Computed values

compound  symmetry  system  expt.  theory  remark  result
MnZrO₃  #161  -  -  HSE06  -  calculated band gap E_g 4.61 eV
HfSnSSe3  -  sheet, +3% biaxial strain in its plane  -  PBE  -  elastic strain energy 7.744 meV per atom; mean in-plane stress (σ_xx + σ_yy)/2 (negative in compression) 1.169 N/m
TaSi₃CGe₃  #8  -  -  GFN1-xTB (tight binding)  -  bulk elastic modulus 84 GPa
Cs₂BaZrS₄  #164  -  -  PBEsol  doubtful: it includes the strain energy of another functional's geometry  E_form -1.35 eV per atom
Sc₅InN₆  #12  -  -  SCAN  -  directionally averaged hole effective mass (harmonic mean) 0.480 m_0
SnGeSeTe  #160  +2% uniaxial strain parallel to [0001]  -  HSE06@PBE  -  calculated E_g^dir 0.710 eV
FeGa₃  #136  +2.4% equibiaxial strain in (001)  -  PBE0  -  calculated E_g^dir 1.969 eV
CuPt-ordered Ga2PAs  R3m  -  GaP0.5As0.5 (alloy, F-43m): band gap 2.05 eV  PBEsol  -  calculated band gap E_g 0.66 eV
Sn3S2Se4  -  sheet  -  PBEsol  -  calculated E_g^dir 0.823 eV
Fe₆CoPt  #123  +3% (001) biaxial strain, out-of-plane dimension fixed  -  PET-OMat-S (machine-learned potential)  -  elastic strain energy 23.76 meV per atom; average in-plane stress (tensile positive) 9.867 GPa
YPt₃B  #166  -  -  r2SCAN  -  DOS near E_F (about ±0.2 eV) 0.433 states/eV per atom
cubic perovskite PbTiO₃  -  starting symmetry: Pmmm  PbTiO3 (tetragonal perovskite, P4mm): highest zone-centre phonon 626.8 cm⁻¹ (ceramic, 300 K, unpolarised Raman)  PBEsol  without LO-TO splitting  maximum zone-center phonon frequency (no LO-TO splitting) 487 1/cm
TaRu11  R32  -  -  GFN1-xTB (tight binding)  -  bulk elastic modulus 229 GPa
RhHgPb₄  #97  -  -  PBE  -  DOS near E_F (about ±0.2 eV) 0.593 states/eV per atom
Pb₄SSeTe₂  -  freestanding sheet  -  LDA  doubtful  ionisation energy 4.81 eV
GeSi₅  #44  +3% uniaxial strain parallel to [001]  -  CHGNet 0.3.0 (machine-learned potential)  -  atomic volume 21.1 A^3/atom
t-Te  -  -  shear modulus 16.67 GPa (A8, approximate), Young's modulus 41.369 GPa, C11 32.7 GPa (single crystal, 295 K, sound velocity), C12 9 GPa (single crystal, 293 K, ultrasonic), C13 25 GPa (trigonal, single crystal), C33 71.7 GPa (single crystal)  PBE+SOC  -  Voigt–Reuss–Hill shear modulus 13.85 GPa; Young's modulus (Voigt–Reuss–Hill average) 33.72 GPa; elastic stiffness constant C11 27.37 GPa; elastic stiffness constant C12 6.65 GPa; elastic stiffness constant C13 18.99 GPa; elastic stiffness constant C33 61.23 GPa
Sr₂SnTiO₆  #25  -  -  PBEsol  -  E_form -2.76 eV per atom
CoFe  #166  -  CoFe (wairauite, Pm-3m): density 8.2 g/cm³  PBEsol  -  density ρ 8.744 g/cm^3; mean distance to the closest neighbouring atom 2.477 Å; unit-cell parameter a 2.501 Å; unit-cell edge length c 12.08 Å; shortest interatomic distance involving Co 2.477 Å
IrCu  #187  +2.25% (0001) biaxial strain, out-of-plane dimension fixed  -  PBE  doubtful  average in-plane stress (tensile positive) 11.88 GPa
GaAs  -  sheet  -  PBE  -  unit-cell parameter a 4.102 Å; mean distance to the closest neighbouring atom 2.368 Å; thickness t measured between outermost atomic centres 0.000 Å
NaSr2OsS6  Fm-3m  -  -  PBEsol  -  unit-cell parameter a 9.590 Å; density ρ 4.374 g/cm^3; mean distance to the closest neighbouring atom 2.540 Å
TaWMoRu  #216  -  -  AM05  -  E_form -0.09 eV per atom
ordered W₀.₅Mo₀.₅S₂  #187  -  -  GFN1-xTB (tight binding)  doubtful: it relaxed to a cell whose proportions differ from the given one's by over 8%; without LO-TO splitting  maximum zone-center phonon frequency (no LO-TO splitting) 445 1/cm